{"compound": "Ag2AlFeS4", "space_group": "I-4", "method": "PBEsol+DMFT", "calculated band gap E_g [eV]": 0.00}
{"compound": "monoclinic Zn2VSe2S2", "space_group": "C2", "system": "1 + 1 superlattice", "method": "SevenNet-l3i5 (machine-learned potential)", "bulk modulus [GPa]": 36}
{"compound": "hexagonal FeCoPt2Ni2", "space_group": "P-6m2", "system": "2 + 2 superlattice", "method": "DFT (PBEsol)", "calculated band gap E_g [eV]": 0.00}
{"compound": "monoclinic HfSnPb", "space_group": "C2/m", "system": "2 + 2 superlattice", "method": "PET-MAD-S 1.6 (machine-learned potential)", "volume [Å3/atom]": 23.9}
{"compound": "rhombohedral Sb3S2", "space_group": "R-3m", "method": "r2SCAN meta-GGA", "volume [Å3/atom]": 26.3}
{"compound": "orthorhombic ZrNiGe", "space_group": "Pnma", "method": "DFT (PBEsol)", "formation energy [eV/atom]": -0.87}
{"compound": "rhombohedral ScInSe2", "space_group": "R3m", "method": "HSE06 hybrid DFT", "remark": "doubtful", "calculated band gap E_g [eV]": 0.25}
{"compound": "SrCuO2", "space_group": "Cmcm", "method": "DFT (PBEsol)", "electronic density of states near the Fermi level (within about 0.4 eV) [states/eV per atom]": 0.178}
{"compound": "trigonal Fe6RuIr", "space_group": "P-3m1", "system": "2 + 2 superlattice", "method": "r2SCAN meta-GGA", "electronic density of states near the Fermi level (within about 0.4 eV) [states/eV per atom]": 1.192}
{"compound": "tetragonal TiFe2Ga", "space_group": "P4/mmm", "method": "DFT-LDA", "remark": "doubtful", "DOS spin polarization near E_F [%]": -35.82}
{"compound": "orthorhombic BaSrCuO3", "space_group": "Pmmm", "system": "1 + 1 superlattice", "method": "DFT (PBEsol)", "remark": "doubtful", "largest local spin magnetic moment μ_spin [Bohr magnetons]": 0.105}
{"compound": "trigonal Pt2TeSeS2", "space_group": "P3m1", "system": "1 + 1 superlattice", "method": "OFR2", "electronic density of states near the Fermi level (within about 0.4 eV) [states/eV per atom]": 0.250}
{"compound": "rhombohedral Ag2In2SeSTe2", "space_group": "R3m", "system": "1 + 1 superlattice", "method": "DFT-LDA", "electronic density of states near the Fermi level (within about 0.4 eV) [states/eV per atom]": 0.318}
{"compound": "hexagonal PdPtSi", "space_group": "P63mc", "method": "r2SCAN meta-GGA", "volume [Å3/atom]": 15.1}
{"compound": "Te2As2S", "system": "sheet", "method": "rVV10", "E_vac − E_VBM [eV]": 5.16}
{"compound": "LaWN2", "space_group": "P4/mmm", "method": "MGGAC", "electronic density of states near the Fermi level (within about 0.4 eV) [states/eV per atom]": 0.319}
{"compound": "monoclinic Hf2Zr2RuRh3", "space_group": "Cm", "system": "2 + 2 superlattice", "method": "PET-OMat-S (machine-learned potential)", "volume [Å3/atom]": 17.9}
{"compound": "SrPb2", "space_group": "P-3m1", "method": "DFT-LDA", "calculated band gap E_g [eV]": 0.00}
{"compound": "monoclinic In2Ga2PN2Sb", "space_group": "C2", "system": "1 + 1 superlattice", "method": "r2SCAN meta-GGA", "average bond length from In to its 2 closest atoms [Å]": 2.237, "average bond length from Ga to its 2 closest atoms [Å]": 1.992}
{"compound": "trigonal Ca2VO3", "space_group": "P-3m1", "method": "DFT (PBEsol)", "remark": "not the ground state", "volume [Å3/atom]": 11.9}
{"compound": "monoclinic USb2O6", "space_group": "C2/m", "method": "HISS+SOC", "calculated band gap E_g [eV]": 3.11}
{"compound": "cubic Cu3In", "space_group": "Pm-3m", "method": "r2SCAN meta-GGA", "formation energy [eV/atom]": 0.03}
{"compound": "tetragonal NbWFe2Co8", "space_group": "P-4m2", "system": "2 + 2 superlattice", "method": "DFT (PBEsol)", "magnetization M [μB per atom]": 0.98}
{"compound": "trigonal ScInTe2", "space_group": "P-3m1", "system": "1 + 1 superlattice", "method": "r2SCAN meta-GGA", "volume [Å3/atom]": 31.5}
{"compound": "hexagonal Rh6FeIr", "space_group": "P-6m2", "system": "1 + 1 superlattice", "method": "PBEsol+DMFT", "calculated band gap E_g [eV]": 0.00}
{"compound": "trigonal AlAg", "space_group": "P-3m1", "system": "2 + 2 superlattice", "method": "DFT (PBEsol)", "volume [Å3/atom]": 16.3, "lab value": "AlAg (R-3m): volume = 17.18 Å³/atom (diffraction)"}
{"compound": "cubic Ta6GaPt", "space_group": "Pm-3", "method": "DFT (PBEsol)", "electronic density of states near the Fermi level (within about 0.4 eV) [states/eV per atom]": 1.083}
{"compound": "monoclinic Cs2SnGeCl2Br4", "space_group": "Cm", "system": "2 + 2 superlattice", "method": "DFT (PBEsol)", "remark": "doubtful: differences from other cells or methods may come from unequal k-meshes, smearings or other settings", "calculated band gap E_g [eV]": 0.63}
{"compound": "trigonal NaCuBrI", "space_group": "P3m1", "method": "r2SCAN+D4", "remark": "doubtful: it includes the strain energy of another functional's geometry", "formation energy [eV/atom]": -1.04}
{"compound": "monoclinic CoNiCuSn", "space_group": "Pm", "system": "2 + 2 superlattice", "method": "DFT (PBEsol)", "volume [Å3/atom]": 12.7}
{"compound": "monoclinic SrY2Se2S2", "space_group": "P2/m", "system": "1 + 1 superlattice", "method": "PET-MAD-S 1.6+D3(BJ) (machine-learned potential)", "formation energy [eV/atom]": -2.39}
{"compound": "tetragonal Zr2HfGeO8", "space_group": "I-4", "system": "1 + 1 superlattice", "method": "DD-RSH-CAM", "photon energy at which the absorption coefficient reaches 10 μm⁻¹ [eV]": 7.320, "reflectivity R(λ = 589 nm) [%]": 11.15, "index of refraction at 589 nm": 2.002, "extinction coefficient at 589 nm": 0.000, "index of refraction at 193 nm": 2.358, "extinction coefficient at 193 nm": 0.000}